First-principles data

[PET-MAD-S 1.6 (machine-learned potential)] ordered Cd0.5Zn0.5S (P-4m2, no. 115), -3% biaxial strain parallel to (001): energy relative to the unstrained cell = 8.332 meV/atom, mean in-plane stress, positive in tension = -2.079 GPa
[DFT (PBEsol)] La2Au3Sb (Pmm2, no. 25): density of states within about 0.2 eV of the Fermi level = 0.538 states/eV per atom
[PET-OMat-S (machine-learned potential)] TiAs (Fm-3m, no. 225) (remark: without LO-TO splitting): top optical phonon = 258 cm⁻¹
[DFT (PBEsol)] MgHfB4 (Pmmm, no. 47): density of states within about 0.2 eV of the Fermi level = 0.228 states/eV per atom
[DFT-LDA] ordered Ge0.5Si0.5O2 (Pc, no. 7): volume = 14 Å³ per atom
[DFT (PBEsol)] PbSnSeTe (P4/mmm, no. 123), [110]–[001] shear strain: +2.4%: mean distance to the nearest neighbour = 3.100 Å, shortest distance from Sn to its first shell of neighbours = 3.100 Å, longest distance from Sn to its first shell of neighbours = 3.116 Å
[r2SCAN+D3(BJ)] trigonal Se (remark: doubtful: it relaxed to a cell whose proportions differ from the given one's by over 8%): calculated smallest direct gap = 1.270 eV [measured: smallest direct gap = 1.95 eV (at an unstated temperature)]
[DFT (PBE)] YScAlN3 (P3m1, no. 156): volume = 12 Å³ per atom
[DFT-LDA] η2-AlCu (C2/m), +1.6% uniaxial strain along [100], other dimensions held: density of states within about 0.2 eV of the Fermi level = 0.205 states/eV per atom
[DFT (PBEsol)] KLiTa2S6 (R3, no. 146): energy of formation = -1.0 eV per atom
[WC] ordered Ta0.5Nb0.5Al3 (P4/mmm, no. 123), +1% biaxial strain in (001), no Poisson relaxation: density of states within about 0.2 eV of the Fermi level = 0.135 states/eV per atom
[PW91] B2 CoAl: density of states within about 0.2 eV of the Fermi level = 0.430 states/eV per atom, mean Fermi velocity = 2.850 10⁵ m/s
[GW (G₀W₀@PBEsol)] ordered In0.75Al0.25P (P-4m2, no. 115): calculated smallest direct gap = 1.712 eV [measured: In0.75Al0.25P (alloy, P63mc): band gap = 2.05 eV (nanostructure, 300 K, cathodoluminescence)]
[DFT (PBE)] MoAl2 (I41/amd, no. 141), +2% biaxial strain parallel to (001): calculated band gap = 0.0 eV [measured: unstrained MoAl2 (phase not stated): band gap = 0 eV (metallic, no gap)]
[r2SCAN meta-GGA] WMoP2I2 (P-6m2, no. 187) (remark: doubtful: it includes the strain energy of another functional's geometry): energy of formation = 0.3 eV per atom
[SevenNet-0 (machine-learned potential)] ordered AlP0.5As0.5 (P-4m2, no. 115): shear modulus (Hill average) = 35.94 GPa, Young's modulus (Hill average) = 94.19 GPa, elastic constant C11 = 134.4 GPa, elastic constant C12 = 43.34 GPa, elastic constant C13 = 66.41 GPa, elastic constant C33 = 124.1 GPa
[PBE0] Mg2Be2TeSe3 (R3m, no. 160): calculated smallest direct gap = 2.531 eV
[DFT (PBEsol)] CoNi3Si8 (R-3m, no. 166): density of states within about 0.4 eV of the Fermi level = 0.228 states/eV per atom
[DFT (PBEsol)] Sn5SeTe4 (R-3m), +0.5% biaxial strain in the (0001) plane: energy relative to the unstrained cell = 0.321 meV/atom, mean in-plane stress, positive in tension = 0.353 GPa
[DFT (PBE)] V4Ru11Ge5 (R-3m, no. 166): net moment = 0.1 μB per atom
[PET-OMat-S (machine-learned potential)] O3-type NaCrS2 (R-3m, no. 166) (remark: without LO-TO splitting): top optical phonon = 310 cm⁻¹
[r2SCAN+D3(BJ)] ordered GaAs0.75P0.25 (Cm, no. 8), -1% biaxial strain parallel to (001): volume = 22 Å³ per atom
[DFT (PBEsol)] ZrTaWSi6 (P2, no. 3): lattice constant a = 4.764 Å, lattice constant b = 6.583 Å, lattice constant c = 4.784 Å, density = 7.930 g/cm³, mean distance to the nearest neighbour = 2.557 Å, β of the conventional cell = 119.4 °
[DFT-LDA] RhCo (R-3m, no. 166) (remark: not the ground state): volume = 12 Å³ per atom
[DFT (PBE)] Sr3MgNb2O9 (P-3m1, no. 164), uniaxial [11-20] strain of +1%, laterally clamped (remark: doubtful): hole mass (harmonic mean over directions) = 1.291 m_e
[DFT (PBEsol)] Mg2TiGeO6 (R3, no. 146), external pressure of 20 GPa: hole mass (harmonic mean over directions) = 1.525 m_e
[DFT (PBEsol)] westerveldite (FeAs), +0.75% biaxial strain parallel to (100): largest spin moment on one atom = 0.928 μB, energy relative to the unstrained cell = 1.235 meV/atom, mean in-plane stress, positive in tension = 2.038 GPa [measured: unstrained FeAs (MnP type, Pnma): ordered moment = 0.5 μB (for Fe, double-helical magnetic order)]
[DFT (PBEsol)] Ge2STe (Cm), -1% biaxial strain in the (001) plane (remark: doubtful: the gap is so narrow that the bands may be inverted): mean electron mass = 0.10 electron masses
[DFT (PBEsol)] KLiNb2O6 (R32, no. 155): mean electron mass = 0.48 electron masses
[PET-MAD-S 1.6 (machine-learned potential)] GaAl2 (Cmcm, no. 63): volume = 16 Å³ per atom
[DFT (PBEsol)] rutile WO2: density = 10.92 g/cm³, mean distance to the nearest neighbour = 1.963 Å, lattice constant a = 4.953 Å, lattice constant c = 2.675 Å, mean distance from the W site to its 6 nearest neighbours = 2.014 Å [measured: WO2 (P21/c): density = 10.8 g/cm³]
[DFT (PBE)] ordered Sn0.2Si0.8C (I-4m2, no. 119): mean electron mass = 0.30 electron masses